{"formula": "α-ZrSi", "sg": "Pnma", "xc": "r²SCANh", "V/N [A^3/atom]": 17.6, "observed": "volume = 17.41 Å³/atom (diffraction)"}
{"formula": "LaAgSb2", "sg": "P4/nmm", "xc": "HSE06", "V/N [A^3/atom]": 26.6}